First-principles data

Formula  Space group  System  experiment  Method  Remark  Result
tetragonal YLF (LiYF4)  I41/a  on the r2SCAN structure  band gap = 10.3 eV (scheelite, single crystal)  G0W0@PBE  -  calculated band gap 12.11 eV
monoclinic BaIn2O4  P21/c  -  -  GGA-PBEsol  -  lattice constant a 10.401 Å; lattice constant b 5.834 Å; lattice constant c 14.413 Å; cell angle β 109.92 degrees
rhombohedral LiCa3OsO6  R-3c  -  ordered moment = 2.2 μB (for Os, neutron powder diffraction)  r²SCAN  -  spin moment of Os 1.31 μB
cubic MnPd  Pm-3m  -  -  LDA  in its own antiferromagnetic order  net moment 0.00 μB per atom
Yb-211 (BaYb2CuO5)  -  -  -  r2SCANh  -  calculated band gap 2.37 eV
NaYTe4O10  P42/nbc  -  a = 8.934, c = 13.485 Å (298 K, diffraction)  GGA-PBEsol  -  lattice constant a 8.947 Å; lattice constant c 13.398 Å
orthorhombic Ba3P3O10Cl  Pca21  -  a = 14.277, b = 5.597, c = 14.159 Å (293 K, diffraction, on the paper's own axes)  optB88-vdW  -  lattice constant a 14.247 Å; lattice constant b 5.595 Å; lattice constant c 14.214 Å
columbite-(Mn) (manganese niobate)  -  -  a = 14.424, b = 5.761, c = 5.084 Å (diffraction, on the paper's own axes)  HSEsol  -  lattice constant a 14.335 Å; lattice constant b 5.718 Å; lattice constant c 5.029 Å
CsCl-type TiFe  -  -  -  rev-vdW-DF2  -  spin moment of Ti 0.00 μB; spin moment of Fe 0.00 μB
HoMnO3  P63cm  -  a = 6.136, c = 11.42 Å (hexagonal)  PBE+D3  -  lattice constant a 6.076 Å; lattice constant c 11.456 Å
H3PO4  P21/c  -  -  GGA-PBE  -  lattice constant a 6.002 Å; lattice constant b 4.835 Å; lattice constant c 12.738 Å; cell angle β 96.72 degrees
Ir2S3  Pbcn  -  formation enthalpy = -234 kJ/mol, or -0.485 eV/atom  HSEsol  -  energy of formation -0.65 eV per atom
orthorhombic cesium lithium sulfate (CsLiSO4)  Pnma  -  -  revPBE+D3  -  calculated least direct gap 5.52 eV
B2 HfCo  Pm-3m  -  -  rev-vdW-DF2  -  spin moment of Hf 0.00 μB; spin moment of Co 0.00 μB
rock-salt PbSe  Fm-3m  -  band gap = 0.28 eV (300 K, direct)  MS2  -  calculated band gap 0.36 eV
hcp Ho  P63/mmc  -  ordered moment = 9.7 μB (for Ho, neutron diffraction)  BEEF-vdW  4f moments left out  spin moment of Ho 0.00 μB